Q: What does r2SCAN+D3(BJ) give for a 2D form of orthorhombic Cl2 Ti1 (space group Fmm2) (2 layers)?
A: The calculated band gap is 0.97 eV.

Task: estimate the TASK result for a (112̄0)-oriented surface of trigonal Al2 As2 In1 N1 (space group P3m1) (9.6 Å film).
Answer: calculated band gap 1.48 eV

Q: What does LC-ωPBE give for monoclinic S2 Se5 Te1 Zn8 (space group Pm)?
A: The calculated band gap is 6.76 eV.

Q: What does hybrid DFT (HSE06) give for monoclinic Br5 Cl1 Pt1 Ra1 (space group Cm)?
A: The calculated band gap is 2.09 eV.

Task: estimate the hybrid DFT (HSE06) result for orthorhombic H2 I1 Na3 (space group Immm).
Answer: calculated band gap 4.61 eV

Q: What does hybrid DFT (HSE06) give for a (001)-oriented surface of orthorhombic Ge1 Nb1 Pt1 (space group Pnma) (3.7 Å film)?
A: The calculated band gap is 0.00 eV.
When bulk Ge1 Nb1 Pt1 (Pnma) is measured, the band gap is 0 eV (metallic, no gap).

Task: estimate the HSEsol result for a (010)-oriented surface of orthorhombic Bi4 S3 Se3 (space group Pmc2₁) (11.5 Å film).
Answer: calculated band gap 1.97 eV

Task: estimate the DFT-LDA result for a (001)-oriented surface of orthorhombic Be1 Cs1 F3 (space group P2₁2₁2₁) (19.4 Å film).
Answer: calculated band gap 6.40 eV

Task: estimate the DFT (PBEsol) result for a (112̄0)-oriented surface of trigonal Br1 Eu2 H3 (space group P3̄m1) (5.9 Å film).
Answer: calculated band gap 0.32 eV

Task: estimate the hybrid DFT (HSE06) result for monoclinic Ru1 Se1 Te1 (space group P2₁/c).
Answer: calculated band gap 1.37 eV

Q: What does r2SCAN+SOC give for a (101)-oriented surface of tetragonal As1 Sc1 Y1 (space group P4/nmm) (14.4 Å film)?
A: The calculated band gap is 0.00 eV.

Q: What does DFT (r2SCAN) give for BaSr2Lu4O9 (space group R32)?
A: The calculated band gap is 3.55 eV.